First-principles data

Q: What does HSE06@PBE give for NaI [Fm-3m] (+2.4% biaxial strain in the (001) plane, other dimensions held)?
A: The computed smallest direct gap is 4.499 eV.
In experiments on unstrained NaI (Fm-3m), the optical gap is 5.6 eV (lowest absorption peak).

Q: What does HSE06@PBE give for ilmenite O$_3$SnZn?
A: The computed smallest direct gap is 3.095 eV.
Measurements on O3SnZn (R-3) find an optical gap of 3.7 eV (at an unstated temperature, by optical absorption).

Task: estimate the HSE06@PBE result for AuSi2N3 [Cmc2_1, #36] (+2.4% biaxial strain parallel to (100), zero out-of-plane strain).
Answer: computed smallest direct gap 2.811 eV

Q: What does PBEsol give for α-O$_3$W [P4/nmm]?
A: The computed smallest direct gap is 0.441 eV.
In the lab, O3W (P21/c) shows a smallest direct gap of 3.5 eV (direct optical gap, photoelectrochemical).

Q: What does PBE+D3 give for Cl$_4$Sn [P2/c] (+2.4% equibiaxial strain in (001))?
A: The computed smallest direct gap is 2.460 eV.

Q: What does HSE06@PBE give for CaO$_4$Sn$_3$ [Cm]?
A: The computed smallest direct gap is 1.710 eV.

Q: What does PBE give for zinc-blende CdSe [F-43m] (-3% uniaxial strain along [001])?
A: The computed smallest direct gap is 0.417 eV.
As measured, unstrained CdSe (sphalerite, F-43m) has a band gap of 1.7 eV (300 K, direct).

Q: What does PBEsol give for ordered Mg$_{0.75}$Zn$_{0.25}$Se [R$\bar{3}$m] (applied [0001]–[1$\bar{1}$00] shear of +4.5%)?
A: The computed smallest direct gap is 1.077 eV.

Task: estimate the PBE0@PBE result for ordered AlP$_{0.625}$As$_{0.375}$ [Pm].
Answer: computed smallest direct gap 3.090 eV

Task: estimate the GFN1-xTB (tight binding) result for a 2D form of MoSSe (both in-plane lattice constants changed by +2%).
Answer: computed smallest direct gap 1.164 eV

Task: estimate the GW (G0W0 from PBE) result for HfO$_4$Si [Cmmm] (+2.4% equibiaxial strain in (100)).
Answer: computed smallest direct gap 3.720 eV

Q: What does GLLB-SC give for AsS$_9$Sb$_2$Tl$_9$ [P3m1]?
A: The computed smallest direct gap is 2.886 eV.

Q: What does GLLB-SC give for K2AgSbCl6 [Fm-3m]?
A: The computed smallest direct gap is 3.325 eV.

Q: What does HSEsol give for Al$_2$NP [P3m1] (4.5 GPa)?
A: The computed smallest direct gap is 0.200 eV.

Q: What does PBEsol give for HfO$_7$SnSr$_3$ [I4mm]?
A: The computed smallest direct gap is 3.406 eV.

Task: estimate the PBEsol result for ordered GaP$_{0.5}$Sb$_{0.5}$ [P$\bar{4}$m2] (+1% equibiaxial strain in (001)) (remark: doubtful: the gap is so narrow that the bands may be crossed or inverted).
Answer: computed smallest direct gap 0.083 eV

Task: estimate the r2SCAN result for CdMgSc$_4$Se$_8$ [F$\bar{4}$3m].
Answer: computed smallest direct gap 1.151 eV

Q: What does LDA give for a 2D form of GeSeSnTe (in-plane uniaxial ε = -1.6%, ⊥ shortest lattice translation)?
A: The computed smallest direct gap is 0.689 eV.

Task: estimate the PBE+D3(BJ) result for MoS$_2$Se$_2$W [P3m1].
Answer: computed smallest direct gap 1.439 eV
Measurements on MoS2Se2W (alloy, P63/mmc) find an optical gap of 1.74 eV (nanostructure, UV-Vis absorbance).

Q: What does PW91 give for a sheet of W2Se3S?
A: The computed smallest direct gap is 1.734 eV.

Task: estimate the HSE06@PBE result for akimotoite (MgO$_3$Si) (2.5 GPa).
Answer: computed smallest direct gap 8.371 eV
As measured, MgO3Si (enstatite, Pbca) at ambient pressure has a band gap of 8.8 eV (300 K, normal-incidence specular reflectance).

Q: What does PBEsol give for rock-salt OZn [Fm$\bar{3}$m] (+1.6% biaxial strain parallel to (001), zero out-of-plane strain)?
A: The computed smallest direct gap is 1.932 eV.
Experimentally, unstrained OZn (P63mc) has a band gap of 3.2 eV (bulk).

Task: estimate the LDA result for GeHf$_2$O$_8$Si [P2/m].
Answer: computed smallest direct gap 1.657 eV

Task: estimate the HSE06@PBE result for Bi$_3$GeSbTe$_7$ [P3m1] (-3% equibiaxial strain in (0001)).
Answer: computed smallest direct gap 0.745 eV